Computed values

Formula, Symmetry, System, Theory, Result, measured
A-site-ordered perovskite ThMn₄Cu₃O₁₂ (110), -, -, r2SCAN, ΔE_O* (r2SCAN) 1.256 eV; ΔE_ads(OOH) at the r²SCAN level 2.79 eV; r²SCAN adsorption energy difference ΔE_O − ΔE_OOH -1.53 eV, -
AgSn2As3, Cc, -, r2SCAN, cell volume per atom 27.8 Å^3/atom, -
Ga2Al4O8(O2), Pnnm, Hg on Al's site, "the study of a defect (r2SCAN, against HSE06's band edges, with one trapped carrier's self-interaction removed)", "defect formation energy for a midgap Fermi level, minimized over the allowed atomic chemical potentials 1.65 eV", -
ScHf3N4, Pm-3m, (100) surface, r2SCAN, specific surface energy 1.62 J/m2, -
MgSr₃Te₄, "P4/mmm, no. 123", -, r2SCAN+rVV10, heat of formation -1.71 eV/atom, -
Pb3CdNb2O9, Cm, -, r2SCAN, magnetization M 0.00 μB/atom, -
1T-PtTe₂, -, spin-restricted, r2SCAN+rVV10, heat of formation -0.43 eV/atom, "PtTe2 (P-3m1): formation enthalpy -81 kJ/mol (powder, 298.15 K, calorimetry)"
olivine CoLiAsO₄, -, -, r2SCAN+U, maximum local magnetic moment 2.61 Bohr magnetons; μ_0M_s 0.00 T; energetic preference for ferromagnetism over the lowest-lying alternative ordering -13 meV per magnetic atom, -